{"compound": "LaPd2Zn", "space_group": "Pnma", "method": "r2SCAN", "average Bader volume per La atom [Å^3]": 21.4, "average Bader volume per Pd atom [Å^3]": 21.3, "average Bader volume per Zn atom [Å^3]": 13.9}
{"compound": "Eu3B8O16", "space_group": "P-1", "method": "HSE06", "calculated band gap [eV]": 0.0}
{"compound": "Sr2YCu2CoO7", "space_group": "Fmmm, No. 69", "method": "r2SCAN+U", "Vzz at the Cu nucleus [×10²¹ V/m²]": -9.61, "asymmetry parameter η of the Cu EFG tensor": 0.04, "Cu quadrupolar coupling constant CQ (absolute value) [MHz]": 51.1, "position of the highest-frequency peak in the copper NQR spectrum [MHz]": 25.6, "Vzz at the Co nucleus [×10²¹ V/m²]": 6.34, "asymmetry parameter η of the Co EFG tensor": 0.57}
{"compound": "C17H18O3", "space_group": "P-1, No. 2", "method": "r2SCAN+rVV10", "conduction-band effective mass [mₑ]": 9.40}
{"compound": "Ca2RhCuGa", "space_group": "Imm2, No. 44", "method": "r2SCAN", "minimum rhodium–gallium bond distance d_min [Å]": 2.48, "minimum copper–gallium bond distance d_min [Å]": 2.53, "minimum calcium–rhodium bond distance d_min [Å]": 3.04}
{"compound": "Sc3ZrP3", "space_group": "P213, No. 198", "method": "r2SCAN", "Vzz at the Zr nucleus [×10²¹ V/m²]": -0.34, "asymmetry parameter η of the Zr EFG tensor": 0.00, "Zr quadrupolar coupling constant CQ (absolute value) [MHz]": 1.44, "position of the highest-frequency peak in the zirconium NQR spectrum [MHz]": 0.433, "Vzz at the P nucleus [×10²¹ V/m²]": 3.29, "asymmetry parameter η of the P EFG tensor": 0.05}
{"compound": "Ca2LaPt2", "space_group": "P21/m, No. 11", "method": "r2SCAN", "Vzz at the La nucleus [×10²¹ V/m²]": 14.2, "asymmetry parameter η of the La EFG tensor": 0.09, "La quadrupolar coupling constant CQ (absolute value) [MHz]": 70.7, "position of the highest-frequency peak in the lanthanum NQR spectrum [MHz]": 15.1}
{"compound": "Sr2Pd3AgGe4", "space_group": "P-4m2, No. 115", "method": "r2SCAN", "interband contribution to ε2 at 3 eV": 3.8, "interband contribution to ε2 at 5 eV": 6.8}
{"compound": "FePt9Sn2", "space_group": "P4/mmm, No. 123", "method": "r2SCAN", "orbital-resolved DOS at EF for Fe 3d (eV⁻¹ per Fe atom)": 0.12, "orbital-resolved DOS at EF for Pt 5d (eV⁻¹ per Pt atom)": 0.53, "orbital-resolved DOS at EF for Sn 5s (eV⁻¹ per Sn atom)": 0.015, "orbital-resolved DOS at EF for Sn 5p (eV⁻¹ per Sn atom)": 0.059}
{"compound": "Ba2ZnFeO6", "space_group": "Fm-3m, No. 225", "method": "r2SCAN+U", "mean atomic volume [Å^3/atom]": 13}
{"compound": "C24H20N2O10", "space_group": "P1, No. 1", "method": "r2SCAN+rVV10", "minimum hydrogen–oxygen bond distance d_min [Å]": 0.97, "minimum hydrogen–nitrogen bond distance d_min [Å]": 1.04, "minimum carbon–hydrogen bond distance d_min [Å]": 1.08, "minimum carbon–oxygen bond distance d_min [Å]": 1.22, "minimum carbon–nitrogen bond distance d_min [Å]": 1.33, "nearest-neighbour C–C distance [Å]": 1.37}
{"compound": "ZrPdSi", "space_group": "Pnma, No. 62", "method": "r2SCAN", "CIELAB lightness L*": 76, "color coordinate a*": 3, "b* (CIELAB color)": 2, "CIELAB chroma": 3}
{"compound": "SrCaMnTiO6", "space_group": "P21, No. 4", "method": "r2SCAN+U", "Weiss temperature [K]": -87}
{"compound": "KSi (potassium monosilicide)", "space_group": "I41/acd, No. 142", "method": "r2SCAN", "3p-projected electron count per K site in the occupied bands": 6.0, "occupied K 3p band centre relative to the VBM [eV]": -14.79, "3p-projected electron count per Si site in the occupied bands": 3.1, "occupied Si 3p band centre relative to the VBM [eV]": -1.67}
{"compound": "Sr3Mg2Zn9", "space_group": "Immm", "method": "r2SCAN", "3d-projected electron count per Zn site in the occupied bands": 10, "Zn 3d-band center vs. EF (occupied states) [eV]": -7.35}
{"compound": "CuNb2O6", "space_group": "P-1", "method": "r2SCAN", "conduction-band effective mass [mₑ]": 6.80}
{"compound": "BaSnO3 (barium tin oxide)", "space_group": "C2/c, No. 15", "method": "HSE06", "calculated minimum direct band gap [eV]": 4.20, "calculated electronic band gap Eg with SOC included [eV]": 4.12, "calculated minimum vertical band gap in the presence of SOC [eV]": 4.20, "measured": "BaSnO3 (cubic perovskite, Pm-3m): smallest direct gap 3.1 eV (single crystal, optical transmission), band gap 3.0 eV (indirect, approximate)"}
{"compound": "Ti7WN8", "space_group": "Fm-3m, No. 225", "method": "r2SCAN", "real part ε1 of the complex permittivity for 633 nm light": -14, "optical dielectric constant (imaginary part, 633 nm)": 3.7}
{"compound": "Sr2CaAg", "space_group": "P4mm, No. 99", "method": "r2SCAN", "mean atomic volume [Å^3/atom]": 39}
{"compound": "Rb4GeSe4", "space_group": "P42/nmc, No. 137", "method": "r2SCAN+rVV10 shifted to the HSE06 gap", "static refractive index n(0)": 1.98, "high-frequency dielectric constant": 3.93, "optical constant n at 589 nm": 2.08, "Δn (long-wavelength limit)": 0.020, "Δn(589 nm)": 0.023, "Vd": 12}
{"compound": "C22H18CdN8O8", "space_group": "P-1, No. 2", "method": "r2SCAN + SOC", "electronic band gap at the r2SCAN+SOC level [eV]": 2.94}
{"compound": "MgZrZn11", "space_group": "C2/m", "method": "r2SCAN", "R at λ = 450 nm [%]": 65, "R at λ = 550 nm [%]": 62, "R at λ = 633 nm [%]": 59, "R at λ = 650 nm [%]": 59}
{"compound": "YHf2B6", "space_group": "P6/mmm", "method": "r2SCAN", "11 component of the elastic stiffness tensor in Voigt notation [GPa]": 537, "12 component of the elastic stiffness tensor in Voigt notation [GPa]": 49.2, "13 component of the elastic stiffness tensor in Voigt notation [GPa]": 106, "33 component of the elastic stiffness tensor in Voigt notation [GPa]": 418, "44 component of the elastic stiffness tensor in Voigt notation [GPa]": 232}
{"compound": "Ba3Hf2TiO9", "space_group": "P-3m1, No. 164", "method": "r2SCAN", "minimum titanium–oxygen bond distance d_min [Å]": 1.99, "minimum hafnium–oxygen bond distance d_min [Å]": 2.08, "minimum barium–oxygen bond distance d_min [Å]": 2.89}
{"compound": "HfMnGe", "space_group": "Pnma, No. 62", "method": "r2SCAN", "total magnetic moment per atom [μ_B/atom]": 0.0}
{"compound": "antiperovskite Sm3TlC", "method": "r2SCAN", "solar absorptivity of the opaque material [%]": 52, "VLT (10 nm film) [%]": 25, "average interband contribution to Im(ε) in the 800–2500 nm range": 20}
{"compound": "Ti3Co4In", "space_group": "P4/mmm", "method": "r2SCAN", "net magnetization [T]": 0.32, "spin polarization P at the Fermi energy [%]": 96}
{"compound": "LaSc2Zn3", "space_group": "P4/mmm, No. 123", "method": "r2SCAN", "small-sphere absorption in water over the 400–700 nm range [μm²/μm³]": 17, "small-sphere absorption in water over the 700–1350 nm range [μm²/μm³]": 6.5}
{"compound": "CuSn", "space_group": "Cmcm, No. 63", "method": "r2SCAN", "D(EF) with spin-orbit interaction [per eV per atom]": 0.31}
{"compound": "Rh2TaSn", "space_group": "I4/mmm, No. 139", "method": "r2SCAN", "total magnetic moment per atom [μ_B/atom]": 0.1}
{"compound": "HfAu4Ga", "space_group": "Cmmm", "method": "r2SCAN", "D(EF) with spin-orbit interaction [per eV per atom]": 0.21}
{"compound": "LiTl2CoF6", "space_group": "Immm, No. 71", "method": "r2SCAN+U shifted to the HSE06 gap", "direct absorption coefficient at 589 nm [per μm]": 0.16, "η_max of an ideal 0.5 μm thick solar cell (direct transitions only) [%]": 17.5}